Calculated properties

Compound	Space group	System	Theory	Volume [Å³/atom]	experiment
NaMnSb	P4/nmm	-0.5% uniaxial strain along [100]	MACE-MPA-0 (machine-learned potential)	26	-
Ga2MgSiN4	#121	under 6 GPa	PET-OMat-S (machine-learned potential)	11	-
CaGeTe2	P4/mmm	-	vdW-DF3-opt2	29	-
1T-SnSe2	#164	-	r2SCAN+D3(BJ)	26	volume = 25.64 Å³/atom (diffraction)